Calculated properties

DFT-HSE06 gives PbTiO3 (space group Cmcm, orthorhombic) a calculated electronic band gap of 4.37 eV.

DFT-HSE06 predicts that KYTe2 (space group R-3m, rhombohedral) has a calculated electronic band gap of 1.97 eV.

DFT-HSE06 predicts that AgAsS2 (space group C2/c, monoclinic) has a calculated electronic band gap of 1.25 eV. Measurements on AgAsS2 (phase not stated) find a band gap of 2.08 eV (295 K, indirect, polarization perpendicular to crystal axis, indirect absorption edge).

DFT-HSE06 gives spinel CdGa2O4 a calculated electronic band gap of 3.40 eV. When CdGa2O4 (Fd-3m) is measured, the band gap is 3.5 eV (powder, diffuse reflectance).

DFT-HSE06 predicts that LiCl (space group P63mc, hexagonal) has a calculated electronic band gap of 7.35 eV. As measured, LiCl (NaCl structure, Fm-3m) has a band gap of 9.4 eV.

DFT-HSE06 predicts that K2Na(SCN)3 (space group R3c, rhombohedral) has a calculated electronic band gap of 5.51 eV.

optB86b-vdW predicts that Sn(NH2)Br (space group Immm, orthorhombic) has a calculated electronic band gap of 1.52 eV.

DFT-PBEsol gives NaIn(OH)4 (space group P1, triclinic) a calculated electronic band gap of 3.00 eV.

DFT-HSE06 gives CuSiSe2Br (space group Pmn21, orthorhombic) a calculated electronic band gap of 0.95 eV.

r²SCAN+rVV10 predicts that Pb2Sb2Te5 (space group P-3m1, trigonal) has a calculated electronic band gap of 0.54 eV.

DFT-r2SCAN predicts that ScMgPd (space group P-62m, hexagonal) has a calculated electronic band gap of 0.00 eV.

DFT-r2SCAN predicts that CaTiOF4 (space group P21/c) has a calculated electronic band gap of 4.36 eV.